Simulation summary

[r2SCAN+rVV10] CuBiO2 (space group Immm): energy relative to the Pma2 phase = -180.9 meV per atom
[MACE-MPA-0 (machine-learned potential)] CoAl6Ge2 (space group P-6), -4.5% strain applied along the [11-20] axis: volume per atom = 16.5 A^3/atom
[r²SCAN] ordered Sn0.5Si0.5O2 (space group F-43m): formation energy from the elements = -2.14 eV atom⁻¹
[HSE06] HfFeAl5 (space group P4/mmm), -1.2% (110) biaxial strain (remark: doubtful: the average over energy may be far from the value at the Fermi level itself, and can even change the other way): DOS within ~0.2 eV of EF = 0.281 states/eV per atom
[rVV10] Sn2TiS4Se2 (space group C2/m): formation energy from the elements = -0.66 eV atom⁻¹
[PBEsol] ordered MoS1.5Te0.5, 2D sheet: effective mass of electrons = 0.60 mₑ
[PBEsol] CrMoF6 (space group R-3): total magnetic moment per atom = 0.75 μB/atom
[r²SCAN] Ti3Co2PtSi3 (space group Cm): DOS within ~0.2 eV of EF = 0.650 states/eV per atom
[HISS+SOC] C4H20B4F2N2O6 (space group P-1), under 3 GPa pressure: calculated E_gap = 5.73 eV
[rVV10] Pt2TaS6 (space group C2/m): volume per atom = 20.7 A^3/atom
[HSE06+D3] Hf4SnSSe9 (space group Cm): volume per atom = 25.6 A^3/atom
[PBEsol] B7NP6 (space group R3m): calculated E_gap = 0.81 eV
[PBEsol+DMFT] TiW4 (space group I4/m): largest local d moment surviving at long times in the paramagnet = 0.059 μ_B, largest instantaneous d-shell magnetic moment = 1.589 μ_B, quasiparticle mass renormalisation = 1.039
[HISS] Mn3Si (space group Pm-3n), under 6 GPa pressure: calculated E_gap = 0.00 eV; vs lab value: Mn3Si (Fm-3m) at ambient pressure: band gap 0 eV (a metal, no gap)
[PET-MAD-S 1.6 (machine-learned potential)] ordered Cd0.75Zn0.25S0.5Te0.5 (space group R3m), -1% (0001) biaxial strain: volume per atom = 28.1 A^3/atom
[PBEsol] willemite-II Si3N4, +1% (001) biaxial strain: E_strain = 2.067 meV per atom, average in-plane stress (σxx + σyy)/2 (tensile > 0) = 3.581 GPa
[PBEsol] TiMoFe2As4 (space group Pm): volume per atom = 15.0 A^3/atom
[r²SCAN] PtAg3Cu4 (space group Pmm2), +1.5% (100) biaxial strain: longest Pt bond length in the first coordination shell = 2.881 Å, relative change in the (100) interplanar spacing = -2.107 %
[HISS] C6H12N2O8 (space group P-1), under 2 GPa pressure: calculated E_gap = 6.55 eV
[r²SCAN] Al6As3Sb2Bi (space group C2/m): DOS within ~0.4 eV of EF = 0.363 states/eV per atom
[HSE03] Sr2LiAgIn4Pb2 (space group Amm2): DOS within ~0.2 eV of EF = 0.167 states/eV per atom
[r²SCAN] LiGe2 (space group R-3m): a = 3.923 Å, density = 4.269 g/cm3, average nearest-neighbor distance = 2.561 Å
[PBEsol] ordered Sn0.25Ge0.75S0.25Se0.75 (space group Cm): Hill-averaged shear modulus GH = 25.56 GPa, Young's modulus (Voigt–Reuss–Hill average) = 64.84 GPa, ν_VRH = 0.268, polycrystalline longitudinal sound velocity = 3.793 km s⁻¹, speed of sound (shear waves, polycrystal) = 2.134 km s⁻¹, θD^el = 250.8 K
[PBEsol] Ga4B3P7 (space group Imm2): calculated smallest valence-to-conduction band gap at the same k-point = 0.677 eV
[WC] B4N3P (space group Amm2): directionally averaged hole effective mass (harmonic mean) = 0.294 mₑ
[PBEsol] Gd2AgZn (space group P4/mmm), +2% (001) biaxial strain: a = 3.657 Å, unit-cell edge length c = 6.912 Å, density = 8.761 g/cm3, average nearest-neighbor distance = 3.096 Å, minimum distance from Zn to its nearest neighbors = 3.082 Å, longest Zn bond length in the first coordination shell = 3.082 Å
[PBEsol] TaCoSi (space group Pnma): formation energy from the elements = -0.79 eV atom⁻¹
[PET-OMAD-S (machine-learned potential)] LiAgGa2Sn2Se8 (space group Imm2): Hill-averaged shear modulus GH = 16.87 GPa, Young's modulus (Voigt–Reuss–Hill average) = 45.83 GPa, ν_VRH = 0.358, polycrystalline longitudinal sound velocity = 3.675 km s⁻¹, speed of sound (shear waves, polycrystal) = 1.727 km s⁻¹, θD^el = 201.9 K
[HSE06] CsCl-type CsBr (space group Pm-3m), -2.4% (110) biaxial strain: calculated smallest valence-to-conduction band gap at the same k-point = 5.573 eV, E_strain = 4.180 meV per atom, average in-plane stress (σxx + σyy)/2 (tensile > 0) = -0.709 GPa; vs lab value: unstrained CsBr (CsCl type, Pm-3m): band gap 7.3 eV (mostly low-temperature values)
[PBEsol] Sn2GeSi (space group P-6m2): DOS within ~0.2 eV of EF = 0.036 states/eV per atom
[r²SCAN] FePd3Ni2 (space group Cmmm): density = 10.37 g/cm3, average nearest-neighbor distance = 2.617 Å, a = 3.820 Å, unit cell dimension b = 11.40 Å, unit-cell edge length c = 3.620 Å, mean Pd-site bond distance (CN = 12) = 2.650 Å
[LDA] Na3AlF6 (space group I4/mmm), under 5 GPa pressure (remark: doubtful): directionally averaged hole effective mass (harmonic mean) = 4.445 mₑ